Simulation summary

With hybrid DFT (HSE06), we obtain for Mg5CsH11 (space group P-421m, No. 113) a calculated band gap of 3.71 eV. With hybrid DFT (HSE06), we obtain for cubic V2HfO7 (space group Pa-3, No. 205) a calculated band gap of 4.14 eV. With r2SCAN+rVV10, we obtain for Nb4Tl2O11 (space group C2/c, No. 15) a calculated band gap of 1.92 eV. Calculations on AgTlF2 (space group Pnma, No. 62) with hybrid DFT (HSE06) yield a calculated band gap of 2.94 eV. With r2SCAN+rVV10, we obtain for BaAuC6 (space group R-3m) a calculated band gap of 0.00 eV. With hybrid DFT (HSE06), we obtain for PtSr2O3 (space group Pmm2, No. 25) a calculated band gap of 1.91 eV. With DFT (r2SCAN), we obtain for Cr3Co2O12 (space group Pbcn, No. 60) a calculated band gap of 1.23 eV. With hybrid DFT (HSE06), we obtain for Zn7Ni8MnC32N32 (space group P-42m, No. 111) a calculated band gap of 4.90 eV. Calculations on PdCs2Sb2 (space group Cmcm, No. 63) with hybrid DFT (HSE06) yield a calculated band gap of 0.00 eV. Calculations on Ru12CrGe10As (space group P3, No. 143) with hybrid DFT (HSE06) yield a calculated band gap of 0.37 eV. With hybrid DFT (HSE06), we obtain for ordered Al2PI1.625Br1.375 (space group P1, No. 1) a calculated band gap of 3.33 eV. Calculations on AgLaOSe (space group P4/nmm, No. 129) with DFT (r2SCAN) yield a calculated band gap of 1.67 eV. With hybrid DFT (HSE06), we obtain for Al2InZnAsSe4 (space group C2, No. 5) a calculated band gap of 2.29 eV. With hybrid DFT (HSE06), we obtain for Ag2S (space group I4132, No. 214) a calculated band gap of 0.82 eV. When Ag2S (monoclinic, P21/c) is measured, the band gap is 1.0 eV. With DFT (r2SCAN), we obtain for KMgBO3 (space group P213) a calculated band gap of 5.16 eV. Calculations on Zr3Sc5 (space group Amm2, No. 38) with DFT (r2SCAN) yield a calculated band gap of 0.00 eV. With DFT (r2SCAN), we obtain for InMg5Te6 (space group R-3m, No. 166) a calculated band gap of 0.00 eV. With hybrid DFT (HSE06), we obtain for MgSi2O5 (space group Cmme, No. 67) a calculated band gap of 6.79 eV. With hybrid DFT (HSE06), we obtain for Ni3Cs2C14Te4 (space group P6/m, No. 175) a calculated band gap of 0.00 eV. With GW (G0W0@r2SCAN), we obtain for TiKON (space group I212121, No. 24) a calculated band gap of 4.06 eV. With hybrid DFT (HSE06), we obtain for HfWMoC2N2H2 (space group P3m1) a calculated band gap of 0.00 eV. With r2SCAN+rVV10, we obtain for RbGeCl3 (space group Pna21, No. 33) a calculated band gap of 2.73 eV. As measured, RbGeCl3 (P21/m) has an optical gap of 3.9 eV (powder, UV-visible absorption edge). Calculations on Re2Ag6O8TeSe (space group P21, No. 4) with HSEsol yield a calculated band gap of 1.87 eV. With hybrid DFT (HSE06), we obtain for LaAgTa2O7 (space group P4122) a calculated band gap of 3.15 eV.